Formula, Space group, System, Theory, Remark, Result, measured
CaF2-type nickel disilicide, -, -, DFT (r2SCAN), -, a 5.388 Å; volumetric mass density 4.878 g cm⁻³; average nearest-neighbor distance 2.333 Å; mean separation ⟨d⟩ between nickel and its 8 closest neighbors 2.333 Å, "a = 5.406 Å (cubic Fm-3m, diffraction), density 4.83 g/cm³ (cubic, 298 K)"
NaIBr2, R-3m, -, DFT (PBEsol), doubtful, ε∞ (isotropic average) 3.904; long-wavelength refractive index n∞ averaged over polarisation directions 1.976, -
zirconium(IV) nitride (Zr3N4), R-3m, -, LAK, -, average volume per atom 12.7 Å3/atom, Zr3N4 (I-43d): volume 10.94 Å³/atom (diffraction)
Ta2W2Cu, I4/mmm, -, hybrid DFT (HSE06), -, density of states within about 0.2 eV of the Fermi energy 0.486 states/eV per atom, -
TaPtNi2, I4/mmm, -, DFT (LDA), doubtful: it includes the strain energy of another functional's geometry, formation energy from the elements -0.50 eV per atom, -
GaAg3, Pm-3m, -, OFR2, -, formation energy from the elements 0.01 eV per atom, -
KMg2InSe2S2, Fmm2, -, DFT (r2SCAN), -, volumetric mass density 3.222 g cm⁻³; average nearest-neighbor distance 2.567 Å; a 8.994 Å; unit-cell edge length b 9.621 Å; c lattice constant 10.12 Å; mean separation ⟨d⟩ between magnesium and its 4 closest neighbors 2.563 Å, -
CsInBr2, R-3m, -, hybrid DFT (HSE06), -, computed VBM–CBM gap 3.33 eV, -
NbAu, Cmme, -, LAK, -, average volume per atom 18.8 Å3/atom, -
Pt3Rh, Pm-3m, 4 GPa, DFT (PBEsol), without LO-TO splitting, maximum zone-center phonon frequency (no LO-TO splitting) 218 cm-1, -
K2MgGeSe4, I-42m, -, r2SCAN+D3(BJ), -, me* 0.58 m₀, -
K2Li2ZrSe4, C222, -, r2SCAN+D3(BJ)-ATM, doubtful: it includes the strain energy of another functional's geometry, formation energy from the elements -1.49 eV per atom, -
ZnAl4P4S, R3m, -, DFT (PBEsol), -, computed VBM–CBM gap 1.45 eV, -
Zr6PdSi2, P-62m, -, mBEEF, -, formation energy from the elements -0.62 eV per atom, -
CaHfNb2B8, Immm, -, hybrid DFT (HSE06), -, average volume per atom 9.8 Å3/atom, -
HfZrCN, R3m, -, rev-vdW-DF2, -, density of states within about 0.2 eV of the Fermi energy 0.242 states/eV per atom; Fermi-surface average of vF 8.497 10⁵ m/s, -